C4H14Br4N2Sn (P21/c): theory against experiment

Volume
- calculated, r2SCAN+rVV10: 12.49 Å³/atom
- expt.: 13.13 Å³/atom (298 K, diffraction)